DFT results

Formula & Space group & Case & Theory & Remark & Result & expt. \\
\hline
1T-titanium ditelluride & - & - & DFT-PBEsol & - & unit cell dimension a 3.695 Å; lattice constant c 6.444 Å & a = 3.76, c = 6.52 Å (CdI2 type) \\
CdSc2S4 & Fd-3m & - & revPBE+D3 & - & mean atomic volume 21.6 Å³ per atom & - \\
rutile cobalt(II) fluoride & - & - & PBE+D3 & D3 may have made this false & elastic stiffness constant C$_{33}$ 187 GPa; elastic stiffness constant C$_{44}$ 33.8 GPa; elastic stiffness constant C$_{66}$ 82.3 GPa & - \\
half-Heusler SnPdHf & - & - & PBE+D3 & - & mean atomic volume 20.9 Å³ per atom & volume 20.83 Å³/atom (diffraction) \\
C15 Cr$_{2}$Zr & #227 & - & optB86b-vdW & - & mean atomic volume 14.8 Å³ per atom & volume 15.65 Å³/atom (diffraction) \\
TiOBr (titanium oxybromide) & #59 & - & DFT-r2SCAN & - & mean atomic volume 19.4 Å³ per atom & volume 18.77 Å³/atom (diffraction) \\
rock-salt rubidium chloride & - & - & revTPSS & - & longitudinal sound velocity 2.99 km/s; transverse acoustic velocity 1.68 km/s; Debye temperature (Θ$_{D}$) 163 K & longitudinal speed of sound 3.093 km/s (NaCl structure, polycrystal, derived from elastic constants and density, VRH average), transverse speed of sound 1.662 km/s (rock salt, 300 K, Hill average from single-crystal stiffnesses, ultrasonic pulse), Debye temperature 166.6 K (rock salt, 300 K, from elastic constants, Hill average of single-crystal elastic constants, ultrasonic pulse) \\
Pd3Si & Pnma & - & RPBE & - & ΔH$_{f}$ -0.59 eV per atom & formation enthalpy -253 kJ/mol (298 K) \\
skutterudite iridium triantimonide & - & - & r²SCAN-L & - & theoretical energy gap 0.14 eV & - \\
rock-salt tin telluride & - & - & rev-vdW-DF2 & - & theoretical energy gap 0.00 eV & band gap 0.18 eV (NaCl type, at L) \\
Si-wadeite (potassium tetrasilicate) & - & - & RPBE & - & unit cell dimension a 6.806 Å; lattice constant c 9.699 Å & a = 6.612, c = 9.51 Å (diffraction) \\
Li2ZrF6 & P-31m & - & BLYP & - & mean atomic volume 11.8 Å³ per atom & volume 11.09 Å³/atom (diffraction) \\
B1 zirconium carbide & - & - & HSEsol & - & ΔH$_{f}$ -1.01 eV per atom & formation enthalpy -48.5 kcal/mol (298 K) \\
half-Heusler titanium cobalt antimonide & - & - & OFR2 & - & elastic stiffness constant C$_{33}$ 287 GPa; elastic stiffness constant C$_{44}$ 74.0 GPa; elastic stiffness constant C$_{66}$ 74.0 GPa & - \\
rhombohedral perovskite lanthanum aluminate & - & - & DFT-PBE & - & mean atomic volume 11.2 Å³ per atom & volume 11.05 Å³/atom (diffraction) \\
Bi$_{2}$SrO$_{6}$ & #162 & - & MS2 & - & mean atomic volume 16.1 Å³ per atom & volume 15.77 Å³/atom (diffraction) \\
TlSe-type thallium indium diselenide & - & - & HSEsol & - & theoretical energy gap 0.95 eV & band gap 1.1 eV \\
Ga$_{4}$Pb$_{4}$GeS$_{12}$ & #114 & geometry optimized with r2SCAN & G0W0 from r²SCAN & - & theoretical energy gap 3.46 eV & band gap 2.28 eV (optical absorption edge) \\
DyVO$_{4}$ (dysprosium vanadate) & #141 & geometry optimized with r2SCAN & PBE0 & 4f levels left out & theoretical smallest valence-to-conduction band separation at the same k-point 5.25 eV & band gap 3.72 eV (powder, diffuse reflectance) \\
Os$_{4}$CeP$_{12}$ & #204 & - & LAK & - & shear modulus (isotropic average) 130 GPa; isotropic modulus of elasticity E 313 GPa; isotropic Poisson ratio ν 0.208; elastic stiffness constant C$_{11}$ 348 GPa; elastic stiffness constant C$_{12}$ 93.5 GPa; elastic stiffness constant C$_{13}$ 93.5 GPa & - \\
perovskite BaZrS3 & Pnma & on the r2SCAN+rVV10 structure & DD-r²SCANH with spin-orbit coupling & - & theoretical energy gap 1.93 eV & band gap 1.92 eV (single crystal, 295 K, band-to-band photoluminescence) \\
monoclinic GaTe & C2/m & - & AM05 & it relaxed far from the starting structure & mean atomic volume 42.8 Å³ per atom & volume 29.94 Å³/atom (diffraction) \\
rhombohedral CsGeBr3 & R3m & on the r2SCAN+rVV10 structure & LC-ωPBE & - & theoretical smallest valence-to-conduction band separation at the same k-point 5.70 eV & - \\
chalcopyrite zinc silicon phosphide & #122 & - & DFT-PBEsol & - & static ε$_{r}$ 12.5 & static permittivity 11.52 (average over crystal directions) \\
ZnBa$_{2}$Si$_{2}$O$_{7}$ & #15 & - & r²SCAN+D3 & - & ΔH$_{f}$ -3.03 eV per atom & - \\
rutile iron(II) fluoride & #136 & - & DFT-PBEsol & - & elastic stiffness constant C$_{33}$ 147 GPa; elastic stiffness constant C$_{44}$ 102 GPa; elastic stiffness constant C$_{66}$ 35.0 GPa & C33 173.2 GPa (298 K) \\
Er & P63/mmc & - & r²SCANh & 4f moments left out & net magnetic moment μ 0.70 μB per atom & saturation moment per atom 9 μB \\
diamond cubic Si & Fd-3m & - & DFT (LDA) & - & longitudinal sound velocity 8.73 km/s; transverse acoustic velocity 5.16 km/s; Debye temperature (Θ$_{D}$) 628 K & longitudinal speed of sound 8.99 km/s (single crystal), transverse speed of sound 5.84 km/s (approximate), Debye temperature 625 K (diamond, mean value) \\
CdCu$_{2}$SiS$_{4}$ & #31 & - & HSE06+D3 & - & mean atomic volume 18.6 Å³ per atom & volume 19.24 Å³/atom (diffraction) \\
zinc-blende gallium antimonide & #216 & - & LAK & - & longitudinal sound velocity 4.35 km/s; transverse acoustic velocity 2.65 km/s; Debye temperature (Θ$_{D}$) 276 K & longitudinal speed of sound 4.3 km/s, transverse speed of sound 2.52 km/s, Debye temperature 265 K \\
NaInO2 & R-3m & on the r2SCAN structure & DD-RSH-CAM with spin-orbit coupling & - & theoretical smallest valence-to-conduction band separation at the same k-point 5.18 eV & band gap 3.9 eV (powder) \\
infinite-layer NiLaO$_{2}$ & - & - & revPBE & - & spin moment at the Ni site 0.72 μB & - \\